SnNi2La2 (Immm) / PET-OMat-S (machine-learned potential) / volume 23 Å³ per atom
rutile tungsten dioxide (P4_2/mnm), (100)-plane biaxial strain: +0.5% / revTPSS / density of states within about 0.2 eV of the Fermi level 0.252 states/eV per atom
SnZrSSe3 (P3m1), under 1.5 GPa pressure / RS-DDH / computed band gap 1.1 eV
Ti2ZrMo2 (R-3m) / MACE-MPA-0 (machine-learned potential) / energy of formation -0.1 eV per atom
Cd3MgSeTe3 (P3m1), +1.5% [11-20] uniaxial strain, lateral dimensions fixed / hybrid DFT (HSE06) / computed band gap 1.4 eV
Mn2Pb2S3Te (Pm) / DFT (r2SCAN) / lattice constant a 6.636 Å / lattice constant b 4.221 Å / lattice constant c 7.858 Å / density 5.654 g/cm³ / mean distance to the nearest neighbour 2.521 Å / β of the conventional cell 93.39 °
zinc germanate (Zn2GeO4) (Cmmm) / rigid-ion Morse (force field) / volume 10 Å³ per atom [experimental value: Zn2GeO4 (R-3): volume 13.41 Å³/atom (diffraction)]
TiLi2RbCsSe4 (P2) / hybrid DFT (HSE06) / lowest optical phonon at the zone centre (negative if imaginary) 19.29 cm⁻¹